First-principles data

crystal & symmetry & case & functional & remark & result & measured \\
\hline
(10-11)-oriented Y3Se2 surface & #167 & film thickness 14.2 Å & PBEsol+SOC & - & N(E) within ~0.2 eV of E_F 0.785 states/eV per atom & - \\
Ca2MnBr6 & C2/m & - & HSE12s & - & m_e* 0.36 m₀ & - \\
RbK3Na2As2 & P3m1 & (11-20) surface, 13.3 Å film & DFT-PBEsol & - & E_vac − E_VBM 2.79 eV & - \\
Sr2CrNbO6 & C2/m & S substituting for O (5-fold site), 1 in 18 & DFT-HSE06 & not the ground state & calculated largest eigenvalue gap in the neighborhood of the Fermi level 3.113 eV; calculated E_LUMO − E_HOMO 3.113 eV; M_tot per cell 9 μ_B; max. atomic spin moment m_s 2.575 μ_B & undoped Sr2CrNbO6 (Fm-3m): band gap = 2.36 eV (diffuse reflectance) \\
Ca3Mg4Sc & P4/mmm & - & DFT-HSE06 & - & N(E) within ~0.4 eV of E_F 0.690 states/eV per atom & - \\
AuBi2As & R3m & Sn substituting for Bi (site 1 of 2), 25% Sn & OFR2 & - & N(E) within ~0.4 eV of E_F 0.442 states/eV per atom & - \\
K3VO4 & I-42m & (100) surface, 11.1 Å film & r²SCAN+rVV10 & - & γ_surf 0.32 J m-2 & - \\
Cs2U2O7 & #12 & neutral vacancy on the O sublattice (V_O) (4-fold site), 33-atom simulation cell, with respect to the elemental phases & MACE-MPA-0 (machine-learned potential) & - & ΔE_f 3.28 eV & - \\
(110)-oriented Ni3Bi2Te2 surface & #12 & film thickness 11.3 Å & DFT-PBEsol & - & electron work function 4.39 eV & - \\
Nb4WCr3N4 & #38 & neutral vacancy on the Nb sublattice (V_Nb) (site 2 of 3), calculated in a cell of 24 atoms & DFT (LDA) & - & N(E) within ~0.4 eV of E_F 0.451 states/eV per atom & - \\
In2Te5 & C2/m & - & rev-vdW-DF2 & - & m_e* 0.25 m₀ & - \\
TiSn2PtSe8 & P2/m & neutral Se vacancy (next to 1 Sn and 2 Ti), 24-atom cell & rev-vdW-DF2 & - & N(E) within ~0.4 eV of E_F 0.236 states/eV per atom & - \\
1T-SnSe2 & - & Lu on the Sn site (Lu_Sn), substituted fraction x = 1/9 & r²SCAN+D3(BJ) & - & energy of substitution -2.71 eV & - \\
NbW3S6Se2 & #44 & - & rVV10 & doubtful & N(E) within ~0.4 eV of E_F 0.303 states/eV per atom & - \\
Sc3Rh2PdGa3 & #157 & neutral Sc on the Rh site (Sc_Rh), calculated in a cell of 27 atoms & vdW-DF3-opt2 & - & N(E) within ~0.4 eV of E_F 0.654 states/eV per atom & - \\
(010)-oriented InAlTe3 surface & #14 & film thickness 4.1 Å & DFT-PBEsol & - & EA 3.74 eV & - \\
BaW4O12 & #229 & Ti on the W site (Ti_W), substituted fraction x = 1/8 & r²SCAN+SOC & - & N(E) within ~0.4 eV of E_F 0.118 states/eV per atom & - \\
(110)-oriented TaCoCuAl surface & #216 & film thickness 4.2 Å & optB86b-vdW & - & E_vac − E_VBM 4.67 eV & - \\
(110)-oriented Zr2NbIn surface & #123 & film thickness 5.0 Å & DFT-r2SCAN & - & N(E) within ~0.2 eV of E_F 1.188 states/eV per atom & - \\
BaAg2 & #191 & - & DFT (LDA) & doubtful: it includes the strain energy of another functional's geometry & ΔE_f -0.20 eV per atom & - \\
Tl2WCl4Br2 & #12 & neutral Cl on the Br site (Cl_Br), 36-atom simulation cell, with respect to the elemental phases & PET-MAD-S 1.6 (machine-learned potential) & - & ΔE_f -0.38 eV & - \\
In5GaP5As & P3m1 & C substituting for P (site 4 of 5), 1 in 20 & r²SCAN+rVV10 & - & energy of substitution 3.18 eV & - \\
(010)-oriented Hf2NbAl surface & #63 & film thickness 14.8 Å & DFT-r2SCAN & - & γ_surf 2.19 J m-2 & - \\
FeCo3Pd3 & Imm2 & (010) surface, 3.5 Å film & DFT-PBEsol & - & average nearest-neighbor distance 2.424 Å; slab thickness between the outermost nuclei 2.600 Å; closest atom–atom distance 2.292 Å & - \\